Simulation summary

At the PBEsol level, SnZrO3 (space group Pm-3m) shows a GH of 77.33 GPa, a VRH-averaged elastic modulus E of 201.6 GPa, a C11 of 328.7 GPa, a C12 of 92.02 GPa and a C44 of 57.77 GPa.

At the r2SCAN level, TiMoCN (space group R3m) shows an atomic volume of 10.0 Å³/atom.

At the HSE06@PBE level, an isolated sheet of gallium(II) sulfide (GaS) (+3% biaxial strain in its plane) shows a calculated bandgap energy of 2.74 eV.

According to HSE06@PBE, Sn2Ge3SiN8 (space group No. 8) (+1.5% biaxial strain in the (001) plane, other dimensions held) has a calculated minimum vertical band gap of 2.063 eV.

According to MACE-MPA-0 (machine-learned potential), BaLaCo2O6 (space group P4/mmm) (-2% biaxial strain in the (001) plane) has an atomic volume of 12.1 Å³/atom.

At the MACE-MPA-0 (machine-learned potential) level, Ti2CaBaO6 (space group No. 187) shows a lowest zone-center optical phonon frequency (negative if imaginary) of -197.5 cm⁻¹.

According to PET-OMat-S (machine-learned potential), AlGaNAs (space group No. 156) (-1.5% uniaxial strain along [0001]) has an atomic volume of 16.4 Å³/atom.

At the rev-vdW-DF2 level, NiBN2 (space group P-6m2) (on the lattice of FeBN2) shows a mean nearest-neighbor separation of 1.630 Å and a mean bond length between the Ni site and its 3 nearest neighbours of 1.630 Å.

According to PBE, tungsten (W) (+0.75% biaxial strain in the (110) plane) has a near-Fermi-level density of states (DOS, window half-width ≈ 0.2 eV) of 0.455 states/eV per atom, an average vF of 7.924 10⁵ m/s, a strain energy Es of 2.379 meV atom⁻¹ and a mean in-plane stress (negative in compression) of 3.762 GPa.

At the CHGNet 0.3.0 (machine-learned potential) level, TaNbO5 (space group Pm) (-1% biaxial strain in the (010) plane) shows an atomic volume of 14.0 Å³/atom.

According to PBE+D3(BJ), SnVS4 (space group No. 10) (+1.5% biaxial strain in the (100) plane) has a net spin moment of 0.13 μB/atom.

According to PBEsol, TiHfAl4O10 (space group No. 38) (+2.4% biaxial strain in the (001) plane) has an atomic volume of 10.9 Å³/atom.

According to BLYP, Zn3Mn (space group No. 221) (remark: not the ground state) has a near-Fermi-level density of states (DOS, window half-width ≈ 0.2 eV) of 0.594 states/eV per atom, an average vF of 4.954 10⁵ m/s, a spin polarisation near the Fermi level of -33.52 % and a largest local magnetic moment (spin contribution) of 2.869 Bohr magnetons. As measured, Zn3Mn (α) has an ordered moment of 2.5 μB (for Mn, neutron diffraction).

At the PBE0 level, SiGe (space group No. 187) (-1.6% biaxial strain in the (0001) plane) shows a calculated minimum vertical band gap of 2.143 eV.

At the PET-MAD-S 1.6 (machine-learned potential) level, Tc2N (space group No. 194) shows a formation energy of -0.24 eV atom⁻¹.

According to PET-OMat-S (machine-learned potential), GeSb2Se4 (space group No. 119) (remark: without LO-TO splitting) has an ω_max(Γ) of 138 cm⁻¹.

According to PBE, Sn2GeSi3N8 (space group Pm) (-1.2% uniaxial strain along [001]) has a strain energy Es of 0.857 meV atom⁻¹ and a σ_uniaxial (tensile > 0) of -1.671 GPa.

At the PW91 level, SrBa2O3 (space group No. 164) shows a hole eff. mass (directional harmonic avg.) of 1.335 m0.

At the PBE level, Ta2Nb2WC5 (space group Imm2) shows an atomic volume of 11.1 Å³/atom.

According to r2SCAN, Ga4N2PAs (space group No. 121) (+1% biaxial strain in the (110) plane) has an ε⊥ (normal to the (110) plane) of -0.540 %.

At the HSE06 level, 3C-silicon carbide (space group No. 216) shows a calculated bandgap energy of 2.27 eV. When it is measured, the band gap is 2.2 eV (3C, 298 K).

At the GFN1-xTB (tight binding) level, Sn2SiGe3 (space group No. 156) (+1.5% biaxial strain in the (0001) plane) shows a strain energy Es of 3.911 meV atom⁻¹ and a mean in-plane stress (negative in compression) of 1.534 GPa.

At the PBE level, NiO (space group R-3m) (remark: doubtful) shows a hole eff. mass (directional harmonic avg.) of 0.978 m0. As measured, NiO (rocksalt, Fm-3m) has a hole mass of 6 m_e.

According to PBEsol, PtNiCoFe (space group No. 123) has a formation energy of -0.07 eV atom⁻¹.

According to PBEsol, bcc iron has a crystal density of 8.566 g/cm^3, a mean nearest-neighbor separation of 2.414 Å, a lattice parameter a of 2.787 Å and a mean bond length between the Fe site and its 8 nearest neighbours of 2.414 Å. In the lab, it shows a density of 7.87 g/cm³ (α, bcc, 298 K) and a = 2.863 Å (bcc, 291 K, time-of-flight neutron powder diffraction).

At the HSE06@PBE level, Au3CsSe2 (space group No. 164) shows a calculated bandgap energy of 2.10 eV.

At the r2SCAN level, t-hafnium oxide (at 5 GPa) shows an atomic volume of 10.7 Å³/atom. In experiments on HfO2 (P21/c) at ambient pressure, the volume is 11.53 Å³/atom (diffraction).

According to PBE, an isolated sheet of tantalum disulfide (TaS2) (+1% biaxial strain in its plane) has a lowest zone-center optical phonon frequency (negative if imaginary) of 209.5 cm⁻¹.

According to PBEsol, VTaSe5 (space group No. 107) (at 8 GPa) has a near-Fermi-level density of states (DOS, window half-width ≈ 0.2 eV) of 0.563 states/eV per atom.

According to PBE, ZrHfSr2O6 (space group No. 87) (-1.5% biaxial strain in the (001) plane) has an electron band mass of 0.70 m0.

According to rigid-ion Morse (force field), magnesium orthosilicate (Mg2SiO4) (space group No. 164) (+3% biaxial strain in the (10-10) plane) has a lowest zone-center optical phonon frequency (negative if imaginary) of 86.29 cm⁻¹.

At the LDA level, SnGeO2 (space group P4/nmm) (remark: without LO-TO splitting) shows an ω_max(Γ) of 549 cm⁻¹.